First-principles data

When MnCoSb₂As₂ [#6] (+5.4% shear strain between [010] and [001]) is calculated with PBE, the average nearest-neighbor distance is 2.434 Å, the shortest bond length from Co to its first coordination sphere is 2.353 Å and the longest Co–neighbour distance in the first coordination sphere is 2.600 Å. When fcc Co is calculated with RPBE, the net magnetic moment μ is 1.69 μB per atom. In the lab, it shows a saturation moment per atom of 1.753 μB (fcc, 0 K). When TaSi5C6 [P3m1] (+2% biaxial strain in the (0001) plane) is calculated with RPBE, the near-Fermi-level density of states (DOS, window half-width ≈ 0.4 eV) is 0.167 states/eV per atom. When Nb₂F [#69] is calculated with PBEsol, the lowest optical-branch frequency at the BZ center (negative for an imaginary mode) is 123.0 cm⁻¹. When InP₃O₉ [#9] (-0.5% biaxial strain in the (001) plane) is calculated with r2SCAN, the longest O–neighbour distance in the first coordination sphere is 1.593 Å and the strain perpendicular to the (001) plane is 0.352 %. We ran PBE on a sheet of HfTaSe₂Te₂ (remark: doubtful) and found that its work function is 4.35 eV. When Ba₂SnPbO₆ [#225] (+2% biaxial strain in the (001) plane, other dimensions held) is calculated with PET-MAD-S 1.6+D3(BJ) (machine-learned potential), the lowest optical-branch frequency at the BZ center (negative for an imaginary mode) is -100.9 cm⁻¹. When W₃Mo₂CrN₆ [#12] (+2.4% biaxial strain in the (001) plane, other dimensions held) is calculated with r2SCAN+rVV10, the near-Fermi-level density of states (DOS, window half-width ≈ 0.4 eV) is 0.392 states/eV per atom, the spin polarization near E_F is 8.93 % and the largest local spin magnetic moment μ_spin is 2.659 Bohr magnetons. When cubic RbGeI₃ (at 0.5 GPa) is calculated with PBE, the average volume per atom is 41.8 Å³ per atom. In experiments on RbGeI3 (Pm-3m) at ambient pressure, the volume is 43.07 Å³/atom (diffraction). When HfNbTi₂Si₄ [#47] (-2% biaxial strain in the (001) plane) is calculated with PBEsol, the lattice parameter a is 3.546 Å, the cell length b is 4.354 Å, the c-axis lattice parameter is 7.723 Å, the crystal density is 6.677 g/cm^3, the average nearest-neighbor distance is 2.593 Å and the shortest bond length from Si to its first coordination sphere is 2.556 Å. We ran PBEsol on Mo₅Si₃ [#193] (-3% uniaxial strain along [0001]) and found that its near-Fermi-level density of states (DOS, window half-width ≈ 0.4 eV) is 0.788 states/eV per atom. When AlWMo2 [P2/m] (-1.6% biaxial strain in the (100) plane) is calculated with r2SCAN, the longest W–neighbour distance in the first coordination sphere is 2.740 Å and the strain perpendicular to the (100) plane is 1.285 %.